Calculated properties

AlB2N3 (space group Imm2) was studied in HSEsol, where its calculated lowest direct bandgap equals 4.556 eV. Within PET-OMat-S (machine-learned potential), the (101) surface of Co2B (space group I4/mcm) (8.1 Å film) is found to have a specific surface energy of 2.67 J/m^2. The (100) surface of KLaTiO4 (space group P4/nmm) (9.5 Å film) was studied in MACE-MPA-0+D3(BJ) (machine-learned potential), where its specific surface energy equals 1.10 J/m^2. The (110) surface of YCu (space group Pm-3m) (7.3 Å film) was studied in PW91, where its electronic DOS in a window of about ±0.2 eV centered on the Fermi energy equals 0.841 states/eV per atom. Within PBEsol, a (010) slab of ordered Ga0.5Al0.5As (space group Pmc21) (13.8 Å slab) is found to have a specific surface energy of 0.71 J/m^2. The neutral point defect P_Ga (next to 4 As) in ordered GaP0.25As0.75 (space group Amm2) ((001)-oriented, in-plane biaxial strain of -1.5%, supercell size 48 atoms) was studied in PBEsol, where its average outward displacement of the defect's nearest neighbors equals -0.016 Å and its maximum host-atom displacement equals 0.042 Å. A neutral Al vacancy (6-fold site) in θ-Al2O3 (space group C2/m) (30-atom cell, Al-rich) was studied in SCAN (remark: doubtful: it includes the strain energy of another functional's geometry), where its E_f equals 13.46 eV. Within LDA, Al2GaInO6 (space group Cm) is found to have an orientationally averaged effective hole mass (harmonic average) of 3.056 m₀. A (100) slab of ZnCd4S3Se2 (space group Imm2) (4.1 Å slab) was studied in PBEsol, where its mean nearest-neighbour distance equals 2.400 Å, its geometric slab thickness excluding atomic radii equals 2.886 Å and its closest atom–atom distance equals 2.237 Å. The (010) surface of Zr6CN5 (space group Cmmm) (6.9 Å film) was studied in PBEsol, where its WF equals 2.47 eV. The point defect As_Te (site 4 of 6) in Mo3WSe2Te6 (space group P3m1) (substituted fraction x = 1/18) was studied in rev-vdW-DF2, where its calculated HOMO-LUMO gap equals 0.000 eV. Within PBE, the (001) surface of Al4GeO8 (space group C2/m) (7.6 Å film) is found to have a specific surface energy of 1.27 J/m^2. Al2SrSi2 (space group P-3m1) was studied in PBEsol, where its electronic DOS in a window of about ±0.2 eV centered on the Fermi energy equals 0.151 states/eV per atom. In experiments on Sn4Au (η, PtSn4 type, Aea2), the formation enthalpy is -39.5 kJ/mol. η-Sn4Au (space group Ccce) was studied in PBE, where its formation energy per atom equals -0.08 eV per atom. Within rSCAN, a (100) slab of MoWN (space group I-4m2) (6.3 Å slab) is found to have a calculated electronic band gap of 0.00 eV. ordered In0.5Ga0.5N (space group P3m1) was studied in PBEsol, where its a-axis lattice constant equals 3.351 Å, its lattice constant c equals 5.493 Å, its mass density equals 6.609 g/cm3, its mean nearest-neighbour distance equals 1.993 Å and its closest atom–atom distance equals 1.925 Å. A (110) slab of beta-SiC (slab thickness 9.2 Å, H-passivated) was studied in r2SCAN, where its ionisation energy equals 5.27 eV. Experiment gives ZnSe (F-43m) a volume of 22.55 Å³/atom (diffraction). 4H-ZnSe was studied in r2SCAN, where its mean atomic volume equals 22.7 Å3/atom. Within PBEsol, the point defect Ga_Ge in ordered Ge0.1Si0.9 (space group R3m) (substituted fraction x = 1/4) is found to have a substitutional energy of 0.62 eV. A sheet of Ga2TeSe (space group Cm) (2 layers) was studied in PBE+D3(BJ) (remark: doubtful), where its ionisation energy equals 5.31 eV. A (010) slab of In3PAsSb (space group Cm) (8.7 Å slab) was studied in PW91, where its electron affinity (EA) equals 3.87 eV. A (101) film of Hf2Si (about 10 Å thick, with Ga for the outermost Si) was studied in LDA, where its electronic DOS in a window of about ±0.2 eV centered on the Fermi energy equals 0.795 states/eV per atom. PdNi2 (space group C2/c) was studied in PBEsol, where its magnetic moment equals 0.56 μB/atom. Within PBE, a (111) film of Fe3Pt (about 9 Å thick, with Ni for the outermost Fe) is found to have an electronic DOS in a window of about ±0.2 eV centered on the Fermi energy of 0.997 states/eV per atom, a spin polarisation near the Fermi level of -71.57 % and a largest local magnetic moment (spin contribution) of 2.864 μB. NbTaO3 (space group Cm) was studied in revTPSS, where its electronic DOS in a window of about ±0.4 eV centered on the Fermi energy equals 0.226 states/eV per atom. Within revPBE, Co2PtAl (space group Pmmm) is found to have a magnetic moment of 0.65 μB/atom. The point defect As_Se in Sn3SeTe2 (space group P-3m1) (in-plane biaxial strain of -0.75%, (0001) orientation (pseudocubic {111}), 1-in-4 substitution) was studied in PBEsol, where its a-axis lattice constant equals 4.341 Å, its lattice constant c equals 10.67 Å, its average distance from the dopant site to its 6 nearest neighbors equals 2.914 Å and its relative change in volume per atom equals -0.671 %. A (11-20) slab of Al3PAs2 (space group P3m1) (6.0 Å slab) was studied in r2SCAN, where its specific surface energy equals 0.96 J/m^2. Within PET-OMAD-S (machine-learned potential), the neutral point defect Pb_S (site 1 of 3) in Sn2Pb3S5 (space group C2/m) (relative to the pure elements, supercell of 30 atoms) is found to have an E_f of 2.37 eV. Within PBEsol, the neutral point defect V_N (site 1 of 3) in AlGa5N6 (space group P31m) (supercell of 36 atoms) is found to have an average outward displacement of the defect's nearest neighbors of -0.066 Å and a maximum host-atom displacement of 0.074 Å. Within PBEsol, ZrVN2 (space group R-3m) is found to have a mean atomic volume of 10.1 Å3/atom. Within r2SCAN+D3(BJ), a (110) slab of LaB6 (space group Pm-3m) (11.7 Å slab) (remark: doubtful: it includes the strain energy of another functional's geometry) is found to have a specific surface energy of 3.16 J/m^2.